Computed values

Compound & Space group & Theory & Remark & Computed E_gap [eV] & experiment \\
\hline
Si4B3O11N & P-6 & GW (G₀W₀@r2SCAN) & - & 7.37 & - \\
GeTe3O8 & #206 & DFT-HSE06 & - & 4.68 & - \\
Sr2SnO4 & #64 & G0W0 with spin-orbit coupling & - & 5.25 & optical gap 4.6 eV (roughly, at an unstated temperature, by optical absorption) \\
Gd2W3O12 & #198 & DFT-HSE06 & - & 6.30 & - \\
Be6SnTe8 & #111 & DFT-HSE06 & - & 0.95 & - \\
RuO4 & #15 & DFT-HSE06 & - & 3.51 & - \\
Cd4BeTe5 & #82 & DFT-HSE06 & - & 1.98 & - \\
HoOsB2 & #62 & DFT-r2SCAN & 4f levels left out & 0.00 & - \\